Q: What does DFT-PBEsol give for K2Mg2PBi (space group No. 99)?
A: The calculated direct gap E_g,dir is 0.716 eV.

Task: estimate the r²SCAN+SOC result for Mg2SnHg3Se3Te3 (space group No. 8).
Answer: calculated direct gap E_g,dir 0.651 eV

Q: What does r²SCAN+D4 give for SrHOI (space group No. 186) (external pressure of 1.5 GPa)?
A: The calculated direct gap E_g,dir is 4.327 eV.

In the lab, AlN (F-43m) shows a smallest direct gap of 5.93 eV (film, spectroscopic ellipsometry).
Q: What does DFT (r2SCAN) give for B1 AlN (-3.6% (001) biaxial strain)?
A: The calculated direct gap E_g,dir is 6.794 eV.

Task: estimate the AM05 result for SrMg2P2O8 (space group No. 148).
Answer: calculated direct gap E_g,dir 5.591 eV

As measured, AlGa2N3 (alloy, P63mc) has a band gap of 4.09 eV (film, photoluminescence peak).
Q: What does evGW@r²SCAN give for AlGa2N3 (space group Imm2)?
A: The calculated direct gap E_g,dir is 4.402 eV.

Q: What does mTASK give for Al2B2PAs3 (space group No. 8)?
A: The calculated direct gap E_g,dir is 1.249 eV.

Task: estimate the hybrid DFT (HSE06) result for InAl5N4As2 (space group R3).
Answer: calculated direct gap E_g,dir 2.358 eV

Q: What does DFT (r2SCAN) give for Ge2S3 (space group No. 148) (uniaxial strain ε = +1% along [0001])?
A: The calculated direct gap E_g,dir is 0.693 eV.

Task: estimate the TPSS result for Ba2AgAs (space group No. 160).
Answer: calculated direct gap E_g,dir 0.893 eV

When unstrained ZnSiAs2 (I-42d) is measured, the smallest direct gap is 2.12 eV (300 K, reflectance spectra).
Q: What does M06-SX give for ZnSiAs2 (space group No. 122) (constrained to the ZnSiP2 lattice)?
A: The calculated direct gap E_g,dir is 1.501 eV.

Task: estimate the DFT (r2SCAN) result for BeHgSi2P4 (space group No. 82).
Answer: calculated direct gap E_g,dir 1.768 eV

Q: What does r²SCAN+D3(BJ)-ATM give for Ca2MgN2 (space group No. 12) (biaxially strained by +1% in the (001) plane, cell otherwise fixed)?
A: The calculated direct gap E_g,dir is 0.589 eV.

Task: estimate the DFT-PBEsol result for ordered K0.5Li0.5TlO (space group No. 8).
Answer: calculated direct gap E_g,dir 1.823 eV

Q: What does GW (G0W0@r²SCAN) give for CdInPSe (space group R3m)?
A: The calculated direct gap E_g,dir is 1.327 eV.

Q: What does DD-r²SCANH give for BaB2PbO6 (space group No. 148) (biaxially strained by +3% in the (10-10) plane, cell otherwise fixed)?
A: The calculated direct gap E_g,dir is 4.928 eV.